Calculated properties

formula  symmetry  system  functional  result  measured
InGaAsSb  Pmm2  -1.5% equibiaxial strain in (010)  DFT-r2SCAN  V/N 28.1 A^3/atom  -
Ir7Pt  Cmmm  -  rSCAN  average DOS within approximately ±0.2 eV of the Fermi level 0.975 states/eV per atom  -
TaTiC$_2$ (tantalum titanium carbide)  P4/mmm  uniaxial strain ε = +1.6% along [100]  PET-OMat-S (machine-learned potential)  V/N 10.8 A^3/atom  -
A-type Y$_2$O$_3$  -  -  DFT-PBE  modulus of rigidity (Hill average) 42.70 GPa; isotropic Young's modulus in the Voigt–Reuss–Hill (VRH) scheme 116.3 GPa; second-order elastic constant C$_{11}$ 240.6 GPa; second-order elastic constant C$_{12}$ 137.1 GPa; second-order elastic constant C$_{13}$ 93.05 GPa  Y2O3 (Ia-3): shear modulus 65 GPa, Young's modulus 170 GPa (ceramic)
alpha-LiGaO$_2$  -  uniaxial strain ε = -1% along [0001]  PBE0@PBE  calculated band gap 6.46 eV  unstrained LiGaO2 (Pna21): band gap 5.6 eV (powder, optical band gap)
TaNbW$_2$C$_2$N$_2$  Pmm2  +1.5% equibiaxial strain in (001)  DFT-PBE  average DOS within approximately ±0.2 eV of the Fermi level 0.108 states/eV per atom  -
Sc$_2$Ga$_2$SiO$_8$  C2/m  -  MACE-MPA-0 (machine-learned potential)  B$_0$ 148 GPa  -
PtNi$_3$GeSi$_3$  Pm  +4.5% equibiaxial strain in (010)  DFT-PBEsol  V/N 13.2 A^3/atom  -
HfRuN$_2$ (hafnium ruthenium nitride)  P-6m2  -  RPBE  average DOS within approximately ±0.2 eV of the Fermi level 0.716 states/eV per atom; mean Fermi velocity ⟨v$_F$⟩ 2.667 10⁵ m/s  -
Br3Cs2I3W  R3m  -  SevenNet-l3i5 (machine-learned potential)  second-order elastic constant C$_{44}$ 3.18 GPa; ν$_{VRH}$ 0.330; polycrystalline longitudinal elastic wave velocity v$_l$ 1.724 km/s; transverse wave speed c$_T$ in a polycrystalline solid 0.869 km/s; Debye temperature from elastic constants 83.69 K  -
ZnSiN$_2$  P3m1  -  WC  calculated band gap 0.73 eV  -
MgZnO2  Pm  -  rigid-ion Morse (force field)  V/N 9.3 A^3/atom  -